Simulation summary

HISS run on Sn2Mg2P3As (C2, No. 5), +2.25% biaxial strain in (001), no Poisson relaxation finished: calculated band gap E_g = 2.11 eV
GW (G0W0@r²SCAN) run on orthorhombic LaScO3 (Pnma) finished: calculated band gap E_g = 6.67 eV [lab value: band gap 6.0 eV (onset of optical conductivity)]
N12 run on AlTiNb2C2 (P63mc, No. 186) finished: calculated band gap E_g = 0.00 eV
HISS run on CoScSi (P4/nmm, No. 129), lattice parameters set to LuCoSi values finished: calculated band gap E_g = 0.00 eV
HSE run on BeCuGaTe3 (Cm) finished: calculated band gap E_g = 1.19 eV
HSE06+D3(BJ) run on Ti3SeS5 (P31m, No. 157) finished: calculated band gap E_g = 0.25 eV
LAK run on PtNiH6 (R-3, No. 148) finished: calculated band gap E_g = 0.00 eV
r²SCAN run on Zn4Mg2S5Se (Pmm2, No. 25) finished: calculated band gap E_g = 0.64 eV
MS1 run on PdPtFeTa (I-4m2, No. 119), (001)-plane biaxial strain: -2% finished: calculated band gap E_g = 0.00 eV
HSE run on Ru4NiRh3P4 (P-43m) finished: calculated band gap E_g = 0.00 eV
r²SCAN+D3(BJ) run on GaInSSe (R3m, No. 160), (0001)-plane biaxial strain: -2% finished: calculated band gap E_g = 1.49 eV
DD-RSH-CAM run on In2AlGaSSe3 (Cm) finished: calculated band gap E_g = 2.28 eV
DFT-LDA run on IrNaS2 (R-3m, No. 166) finished: calculated band gap E_g = 0.91 eV
vdW-DF-C09 run on Zr3S2Se4 (R3, No. 146), -2% [0001] uniaxial strain finished: calculated band gap E_g = 0.39 eV
HSE run on Cu2HgGeSe3Te (Cm) (remark: doubtful) finished: calculated band gap E_g = 0.47 eV
SCAN run on potassium hydrosulfide (I4mm, No. 107) finished: calculated band gap E_g = 3.35 eV
HSE run on Ag3Ni (I4/mmm, No. 139) finished: calculated band gap E_g = 0.00 eV
HSE06@PBE run on B3N2P (I-4m2, No. 119), +4.5% [100] uniaxial strain finished: calculated band gap E_g = 1.96 eV
HISS run on ZnRhTi (P4mm, No. 99) finished: calculated band gap E_g = 0.00 eV
r²SCAN run on Ga2IrRuLu (I-4m2, No. 119) finished: calculated band gap E_g = 0.00 eV
HSE run on BiTaLi2O6 (R3, No. 146), (0001)-plane biaxial strain: +1.5% finished: calculated band gap E_g = 2.99 eV
HSE run on SnZnCu2SeTe3 (Cm, No. 8), (001)-plane biaxial strain: +1% (remark: doubtful) finished: calculated band gap E_g = 0.55 eV
PBEsol+DMFT run on TiAl2MgO6 (R3, No. 146), -2.4% [0001] uniaxial strain finished: calculated band gap E_g = 4.72 eV
evGW0@r²SCAN run on K2GeAs2 (Ibam) finished: calculated band gap E_g = 2.04 eV
HISS run on Zn5S2Se2Te (R3m, No. 160) finished: calculated band gap E_g = 1.66 eV
HSE run on AlGaInN3 (P3m1, No. 156), +2% [0001] uniaxial strain finished: calculated band gap E_g = 1.77 eV
HSE run on Au2Nb5Ta3 (Amm2, No. 38), at 8 gigapascals finished: calculated band gap E_g = 0.00 eV
DD-RSH-CAM run on BCl (P42/nmc, No. 137) finished: calculated band gap E_g = 6.24 eV
HSE run on B20 AlPt, (111)-plane biaxial strain: +0.8% finished: calculated band gap E_g = 0.00 eV [lab value: unstrained AlPt (P213): band gap 0 eV (a metal, no gap)]
HSEsol run on Nb2V2CN3 (P4mm, No. 99) finished: calculated band gap E_g = 0.00 eV
mBJ run on Ga2PSb (Pmn21, No. 31) finished: calculated band gap E_g = 0.59 eV
HSE run on Hg3Zn2Te5 (I-4m2), +2.4% uniaxial strain along [001] finished: calculated band gap E_g = 0.59 eV